Computed values

The indium vacancy (V_In) in bixbyite In2O3 (Wyckoff 24d, x = 0.28, y = 0, z = 0.25) was studied in r2SCAN with HSE06 band edges (remark: further charges may be stable), where its unpaired-electron count n_unp at a net charge of -3 equals 0.00.

Within HSE06, diffusion of interstitial beryllium in monoclinic HfO2 (doubly positive) is found to have a migration barrier along [0 0 1] of 0.60 eV.

Within r²SCAN, the (001) tetragonal Ga4Sm9 surface (space group I4/m) (top layer Ga4Sm9, then Ga4Sm9) is found to have a shift of the outer Ga atoms toward the vacuum, relative to the slab midplane of -0.20 Å.

The (010) surface of Ba2YAg5S6 (space group C2/m) (ending in Ba2YAg5S6 over Ba2YAg5S6, from the bulk band edges) was studied in r²SCAN, where its electron affinity (EA) equals 3.01 eV.

Cobalt on the zinc site (Co_Zn) in rhombohedral In2Se6Zn3 (space group R3) (in the growth limit that most favours this defect) was studied in r2SCAN+rVV10 with HSE06 band edges, where its formation energy ΔEf with the Fermi level at the center of the bandgap equals 0.11 eV.

tetragonal AsCrMn (space group P4/nmm) was studied in r²SCAN, where its shortest Mn–As distance equals 2.53 Å and its shortest Cr–As distance equals 2.59 Å.

Iron on the magnesium site (Fe_Mg) in orthorhombic MgO3Se (space group Pnma) was studied in r2SCAN with HSE06 band edges, where its E(+/0) - E_VBM equals 1.89 eV, its E_CBM - E(+/0) equals 3.73 eV, its E(0/4−) - E_VBM equals 4.38 eV and its E_CBM - E(0/4−) equals 1.24 eV.

Within r2SCAN with HSE06 band edges, chromium on the aluminum site (Cr_Al) in rhombohedral Al3NO3 (space group R-3m) (9d site (0.5, 0, 0.5), growth conditions most favorable to the defect) (remark: further charges may be stable) is found to have a charge-state +3 formation energy (EF at the VB maximum) of -0.30 eV, a charge-state +2 formation energy (EF at the VB maximum) of -1.23 eV, a charge-state +1 formation energy (EF at the VB maximum) of -0.95 eV, a charge-state 0 formation energy (EF at the VB maximum) of 0.64 eV and a charge-state -1 formation energy (EF at the VB maximum) of 5.81 eV.

Within r²SCAN, the (100) B2 RuSc surface (top layer Ru, then Sc) is found to have a workfunction of 4.39 eV.

Silicon on the aluminum site (Si_Al) in orthorhombic Al2Se4Sr (space group Cccm) was studied in DD-RSH-CAM (remark: further charges may be stable), where its E(+/−) - E_VBM equals 3.33 eV, its E_CBM - E(+/−) equals 1.44 eV, its E(−/3−) - E_VBM equals 4.19 eV and its E_CBM - E(−/3−) equals 0.58 eV.

Within r²SCAN, the (131) orthorhombic Ga2Mg4Sr surface (space group Cmmm) (top layer Ga, then 2 Mg) is found to have a workfunction of 3.71 eV.

the (100) tetragonal K2O8V3 surface (space group P4bm) (top layer O, then K) was studied in r2SCAN+U, where its magnetization integrated within the sphere around each topmost V atom equals 0.01 μ_B.

Within r²SCAN, the neutral barium vacancy (V_Ba) in tetragonal BaNiS2 (space group P4/nmm) (barium chemical potential at its upper limit) is found to have an unrelaxed defect formation energy of 6.59 eV and a total magnetic moment change ΔM of 0.3 μ_B.

Interstitial B in Pb6B10O21 (space group P-1) was studied in r2SCAN with HSE06 band edges (remark: further charges may be stable), where its E_CBM - E(3+/+) equals 1.79 eV and its E_CBM - E(+/0) equals 1.12 eV.

rhombohedral Ca3MnNiO6 (space group R-3c) was studied in r2SCAN+U, where its Ni atomic magnetic moment μ(Ni) equals -1.66 μ_B, its Mn atomic magnetic moment μ(Mn) equals 2.58 μ_B and its O atomic magnetic moment μ(O) equals -0.04 μ_B. As measured, Ca3MnNiO6 (R-3c) has an ordered moment of 1.4 μB (for Ni, neutron powder diffraction) and an ordered moment of 2.2 μB (for Mn, neutron powder diffraction).

Within r²SCAN, the (100) surface of cubic Laves phase PuNi2 (space group Fd-3m) (ending in 2 Ni over Pu and, on the other side, ending in Pu over 2 Ni) is found to have a surface energy γ̄ (mean of top and bottom surfaces) of 1.85 J/m2 and a mean surface stress (fxx + fyy)/2 (tension positive) of 2.0 N/m.

rhombohedral Ba4O6Zr (space group R-3c) was studied in r²SCAN, where its energy above the hull (EAH) equals 53 meV atom⁻¹, its energy of cohesion equals 5.91 eV atom⁻¹ and its density equals 6.05 g cm⁻³.

Within r²SCAN, a chemically disordered alloy of Sr(InxY1−x)2O4 (x = 0.625) (space group Pnma) is found to have a mixing enthalpy of 16.2 meV atom⁻¹, a symmetric Margules parameter W of 0.242 eV per shared site, a density of 6.22 g cm⁻³ and a relative volume of mixing ΔV_mix/V_Vegard of 0.2 %.

Within r2SCAN with HSE06 band edges, oxygen on the sulfur site (O_S) in rhombohedral KPt2S3 (space group R-3m) (in the growth limit that most favours this defect) is found to have a charge-state 0 formation energy (EF at the VB maximum) of 1.76 eV, a charge-state -1 formation energy (EF at the VB maximum) of 3.84 eV and a charge-state -2 formation energy (EF at the VB maximum) of 6.10 eV.

A hydrogen interstitial defect (H_i) in monoclinic O6S2Sn (space group P2_1/c) was studied in r2SCAN with HSE06 band edges, where its zero-phonon line for hole capture in charge state -1 equals 2.84 eV, its relaxation energy E_rel (hole capture, initial charge -1) equals 1.24 eV, its avg. phonon energy (h⁺ capture at q = -1) equals 64 meV, its lower bound on the Huang–Rhys factor S for hole capture in charge state -1 equals 19.3, its classical activation energy for non-radiative capture of a hole by the defect with charge -1 equals 0.52 eV and its peak photon energy emitted if hole capture by the -1 charge state is radiative equals 1.60 eV.

Within r²SCAN, the neutral strontium vacancy (V_Sr) in tetragonal Ca2LaPtSr (space group P4/mmm) (strontium chemical potential at its upper limit) is found to have an unrelaxed defect formation energy of 1.03 eV.

Indium on the cadmium site (In_Cd) in monoclinic Cd2HgSe3 (space group Cc) (on the 4a site, fractional coordinates 0.5, 0.08, 0.5) was studied in HSE06, where its E(+/0) - E_VBM equals 0.94 eV and its E_CBM - E(+/0) equals 0.00 eV.

the (110) Heusler GeMnPd2 surface (top layer GeMnPd2, then GeMnPd2) was studied in r²SCAN, where its directionally averaged tensile surface stress equals 2.4 N/m.

the (010) monoclinic CrMgO4 surface (space group C2/m) (top layer 2 O (out of 6 O), then Mg, Cr, 4 O (out of 6 O) and Mg2Cr2O4) was studied in r²SCAN, where its surface energy equals 0.50 J/m2.

Within r2SCAN with HSE06 band edges, lead on the bismuth site (Pb_Bi) in monoclinic BiBrCdS2 (space group C2/m) (in the growth limit that most favours this defect) (remark: further charges may be stable) is found to have a formation energy ΔEf with the Fermi level at the center of the bandgap of 0.47 eV.

Within r2SCAN+rVV10 with HSE06 band edges, orthorhombic CdCs2Se8Sn3 (space group P2_12_12_1) is found to have a p-type limit of EF − EV of 0.63 eV and a depth of the n-type pinning level below EC of -0.18 eV.

the (101) trirutile MgO6Ta2 surface (top layer O, then a half-occupied layer of Mg and O) was studied in r²SCAN, where its surface energy equals 1.48 J/m2.

Within HSE06, the (110) cubic Ge3O8Zn2 surface (space group P4_332) (top layer a half-occupied layer of Ge2O4, then 2 O, from the bulk band edges) is found to have an electron affinity (EA) of 4.62 eV.

Diffusion of interstitial magnesium in rock-salt MgS (ion charge: 2, path: the easiest) was studied in HSE06 on a learned potential's paths, where its migration energy ΔEm equals 0.51 eV.

A hydrogen interstitial defect (H_i) in orthorhombic BiO4V (space group Pbcn) (in the growth limit that most favours this defect) was studied in r2SCAN with HSE06 band edges, where its charge-state +1 formation energy (EF at the VB maximum) equals -1.91 eV, its charge-state 0 formation energy (EF at the VB maximum) equals 0.72 eV and its charge-state -1 formation energy (EF at the VB maximum) equals 5.18 eV.

Within HSE06, the (100) tetragonal Mg4SeTe3 surface (space group P-4m2) (top layer Mg2Te2, then Mg2TeSe, from the bulk band edges) is found to have an electron affinity (EA) of 3.46 eV.

The (105) surface of La5AuSe4 (space group Immm) (ending in La5AuSe4 over La5AuSe4) was studied in r2SCAN+rVV10, where its directionally averaged tensile surface stress equals 1.2 N/m.